Formula  Space group  System  Functional  Remark  Result  lab value
Au  -  (111) surface slab, about 7 Å thick, with nickel in place of the outermost gold  r2SCAN meta-GGA  -  E_vac − E_F 4.74 eV  -
InSb-I  -  Pb substitutional on In, site fraction 1/16  PBE+D3(BJ)  doubtful: it includes the strain energy of another functional's geometry  energy of substitution 0.70 eV  -
2H-CdI2  P-3m1  sheet, 4 layers  HSE06@PBE  -  calculated bandgap 3.17 eV  CdI2 (P-3m1): band gap = 3.48 eV (an indirect gap, at 77 K, by optical absorption, on a single crystal)
(001) cubic In surface  I4̄3d  7.3-Å-thick slab  DFT-LDA  -  E_vac − E_F 4.22 eV  In (phase not stated): work function = 4.12 eV (polycrystal or average over low-index faces)
InGa2N3  Cmc21  (100) surface, 9.9 Å film  DFT (PBEsol)  -  average nearest-neighbour interatomic distance 1.933 Å; vertical distance between the film's topmost and bottommost nuclei 8.502 Å; minimum nearest-neighbour distance 1.837 Å  -
Sc3In2N5  Immm  (010) surface, 9.1 Å film  DFT (PBE)  doubtful: it includes the strain energy of another functional's geometry  surface energy σ 0.83 J/m2  -
(101̄0) trigonal Cu2 Ga1 In1 O4 surface  P3̄m1  8.2-Å-thick slab  DFT (PBEsol)  -  surface energy σ 0.66 J/m2  -
(112̄0) rhombohedral Cu1 I1 In1 P1 surface  R3m  10.3-Å-thick slab  DFT (PBE)  doubtful: it includes the strain energy of another functional's geometry  surface energy σ 0.33 J/m2  -
rhombohedral Ge1 Mg2 O6 Ti1  R3  -  DFT (PBEsol)  -  average high-frequency dielectric constant 4.295; n_∞ (orientational average) 2.072; birefringence (n_e − n_o) -0.219  -
Ni1 Si1  -  (001) surface slab, about 8 Å thick, with titanium in place of the outermost nickel  DFT (PBE)  -  near-Fermi-level density of states (DOS, window half-width ≈ 0.2 eV) 0.774 states/eV per atom  -
monoclinic Si4 Sn1  Cm  neutral Sn self-interstitial, Si-rich limit, 30-atom supercell  DFT (PBE)  -  E_form 3.19 eV  -
(010) orthorhombic C3 Hf1 Nb1 Ta1 surface  Imm2  9.0-Å-thick slab  DFT (PBEsol)  -  near-Fermi-level density of states (DOS, window half-width ≈ 0.2 eV) 0.225 states/eV per atom  -
rhombohedral Al1 Ga1 In1 S6 Sc1  R3  Sn substitutional on Ga, site fraction 1/4  WC  doubtful  net magnetic moment of the simulation cell (spin only) 0.172 Bohr magnetons; maximum spin magnetic moment on a single atom 0.025 Bohr magnetons  -
orthorhombic Ba1 Si12 Sr1  Amm2  -  LAK  -  near-Fermi-level density of states (DOS, window half-width ≈ 0.4 eV) 0.229 states/eV per atom  -
tetragonal Ag9 Au1 In2  P4/mmm  Pt substitutional on Ag (site 3 of 4), with 11.1% platinum  DFT (PBEsol)  -  near-Fermi-level density of states (DOS, window half-width ≈ 0.4 eV) 0.318 states/eV per atom  -
(010) ZrGa2-type TiAl₂ surface  -  12.2-Å-thick slab  DFT (PBE)  -  average nearest-neighbour interatomic distance 2.729 Å; vertical distance between the film's topmost and bottommost nuclei 10.34 Å; minimum nearest-neighbour distance 2.683 Å  -
Sc5InN6  C2/m  -  DFT (PBE)  -  average bond length from Sc to its 6 closest atoms 2.261 Å  -
(110) cubic Li1 N1 Zn1 surface  F4̄3m  5.2-Å-thick slab  DFT (PBEsol)  -  calculated bandgap 0.72 eV  bulk Li1 N1 Zn1 (F-43m): band gap = 1.98 eV (photoacoustic spectroscopy)
trigonal Mo1 S3 Te1 W1  P3m1  neutral S vacancy (site 6 of 6), periodic cell with 48 atoms  PBE+D3(BJ)  doubtful  net magnetic moment of the simulation cell (spin only) 0.277 Bohr magnetons; maximum spin magnetic moment on a single atom 0.079 Bohr magnetons  -
Pt3S2Se4  P3m1  neutral S vacancy (site 2 of 2), 36-atom cell  r2SCAN meta-GGA  -  near-Fermi-level density of states (DOS, window half-width ≈ 0.4 eV) 0.229 states/eV per atom  -
CdI2-type SnSe₂  -  In substitutional on Sn, site fraction 1/9  r2SCAN+rVV10  doubtful  net magnetic moment of the simulation cell (spin only) 0.500 Bohr magnetons; maximum spin magnetic moment on a single atom 0.060 Bohr magnetons  -
(112̄0) hexagonal Al4 P2 S3 surface  P6̄m2  15.1-Å-thick slab  DFT (PBE)  -  surface energy σ 0.38 J/m2  -
Cd3HgTe4  Cm  (010) surface, 11.5 Å film  DFT (PBEsol)  -  CBM depth below vacuum 4.08 eV  -
GaSb  I-4m2  (100) surface, 13.9 Å film  DFT (PBEsol)  -  near-Fermi-level density of states (DOS, window half-width ≈ 0.2 eV) 0.440 states/eV per atom  -